Simulation summary

## tetragonal MgZnTe<sub>2</sub> [P-4m2, no. 115]
DFT-PBE results
atomic volume: 32.3 Å^3/atom

## orthorhombic SiC [Pmma, no. 51]
r2SCAN+D3(BJ) results
atomic volume: 10.5 Å^3/atom
experimental value: SiC (24-layer polytype, R3m): volume 10.37 Å³/atom (diffraction)

## marcasite FeS<sub>2</sub> [Pnnm, no. 58], (001) plane strained biaxially by +1.5%
DFT-PBE results
atomic volume: 13.9 Å^3/atom
experimental value: unstrained FeS2 (Pnnm): volume 13.61 Å³/atom (diffraction)

## monoclinic NiTa<sub>2</sub>P<sub>3</sub>F<sub>3</sub> [Cm, no. 8]
PBE+D3(BJ) results
atomic volume: 16.0 Å^3/atom

## HfTi3O8 [P-42m]
DFT-PBEsol results
atomic volume: 9.9 Å^3/atom

## trigonal Hg<sub>3</sub>Se<sub>2</sub>Te [P3m1, no. 156]
PET-MAD-S 1.6 (machine-learned potential) results
atomic volume: 31.7 Å^3/atom

## tetragonal Sc<sub>4</sub>AlN<sub>5</sub> [I4/mmm, no. 139], under 10 GPa
DFT-PBEsol results
atomic volume: 10.3 Å^3/atom

## monoclinic Fe<sub>7</sub>PbO<sub>12</sub> [C2/m, no. 12]
PBE+U results
atomic volume: 10.9 Å^3/atom

## 3R β-CuCNS [R3m]
PBE+D3 results
atomic volume: 17.0 Å^3/atom
experimental value: CuCNS (Pbca): volume 16.53 Å³/atom (diffraction)

## hexagonal Ti<sub>12</sub>In<sub>2</sub>TlSn [P-6m2, no. 187], uniaxial strain ∥ [0001]: +1.5%
DFT-PBEsol results
atomic volume: 17.6 Å^3/atom

## orthorhombic Ti<sub>2</sub>Nb<sub>3</sub>C<sub>2</sub>N<sub>3</sub> [Amm2, no. 38]
DFT-PBE results
atomic volume: 10.8 Å^3/atom

## monoclinic SnGe<sub>7</sub>Pb<sub>4</sub> [Cm, no. 8]
PET-MAD-S 1.6 (machine-learned potential) results
atomic volume: 30.0 Å^3/atom

## Mo2Ru3 [R-3m], -2% biaxial strain in the (10-10) plane
SevenNet-0 (machine-learned potential) results
atomic volume: 14.6 Å^3/atom

## hexagonal close-packed Ta
optB88-vdW results
atomic volume: 18.6 Å^3/atom
experimental value: Ta (P-421m): volume 18.34 Å³/atom (diffraction)

## cubic MgCr<sub>2</sub>O<sub>4</sub> [Fd-3m, no. 227], under 5 GPa
DFT-PBE results
atomic volume: 10.4 Å^3/atom
experimental value: MgCr2O4 (Fd-3m) at ambient pressure: volume 10.33 Å³/atom (diffraction)

## fcc Fe [Fm-3m]
DFT (LDA) results
remark: not the ground state; doubtful
atomic volume: 9.6 Å^3/atom
experimental value: volume 11.89 Å³/atom (diffraction)

## graphite (C) [P6<sub>3</sub>/mmc, no. 194]
rev-vdW-DF2 results
atomic volume: 8.7 Å^3/atom
experimental value: volume 8.82 Å³/atom (diffraction)

## rhombohedral InVC<sub>2</sub> [R3m, no. 160]
PET-OMat-S (machine-learned potential) results
atomic volume: 14.1 Å^3/atom

## cubic LiPb<sub>2</sub>O<sub>6</sub>I [Fm-3m, no. 225]
PET-MAD-S 1.6 (machine-learned potential) results
atomic volume: 12.8 Å^3/atom

## Hf4ZrSe10 [P-3m1]
PBE+D3(BJ) results
atomic volume: 24.2 Å^3/atom

## TiS2 [P-3m1]
GFN1-xTB (tight binding) results
remark: doubtful: it relaxed to a cell whose proportions differ from the given one's by over 8%
atomic volume: 17.3 Å^3/atom
experimental value: volume 19.14 Å³/atom (diffraction)

## monoclinic CrMn<sub>3</sub>O<sub>8</sub> [C2/m, no. 12]
MACE-MPA-0 (machine-learned potential) results
atomic volume: 9.8 Å^3/atom

## tetragonal ScAlN<sub>2</sub> [P4/mmm, no. 123]
DFT (LDA) results
atomic volume: 9.7 Å^3/atom

## cubic Hg<sub>4</sub>Se<sub>3</sub>S [P-43m, no. 215], (001) plane strained biaxially by +1.2%
DFT-PBEsol results
atomic volume: 28.3 Å^3/atom

## 3R-CaGe2 [R-3m]
DFT-r2SCAN results
atomic volume: 24.0 Å^3/atom

## rhombohedral Cr<sub>2</sub>Te<sub>3</sub> [R-3, no. 148]
DFT (LDA) results
atomic volume: 21.8 Å^3/atom
experimental value: Cr2Te3 (P-31c): volume 24.27 Å³/atom (diffraction)

## rhombohedral Sc<sub>4</sub>InN<sub>5</sub> [R-3m, no. 166], (10-10) plane strained biaxially by +0.75%
DFT-PBE results
atomic volume: 12.0 Å^3/atom

## trigonal BeZnO<sub>2</sub> [P3m1, no. 156], uniaxial strain ∥ [1-100]: -0.5%
PET-OMAD-S+D3(BJ) (machine-learned potential) results
atomic volume: 9.0 Å^3/atom

## zircon-type LuVO4 [I41/amd], +3% uniaxial strain along [001]
PET-OMat-S (machine-learned potential) results
atomic volume: 13.2 Å^3/atom
experimental value: unstrained LuVO4 (I41/amd): volume 12.80 Å³/atom (298 K, diffraction)

## hexagonal CdSnSe<sub>2</sub> [P-6m2, no. 187]
DFT (LDA) results
atomic volume: 31.6 Å^3/atom

## rhombohedral Hf<sub>3</sub>Zr<sub>2</sub>C<sub>5</sub> [R-3m, no. 166], uniaxial strain ∥ [0001]: -1%
PET-OMat-S (machine-learned potential) results
atomic volume: 12.7 Å^3/atom

## tetragonal Sr<sub>2</sub>ZrTiO<sub>6</sub> [P4/mmm, no. 123]
DFT (LDA) results
atomic volume: 12.7 Å^3/atom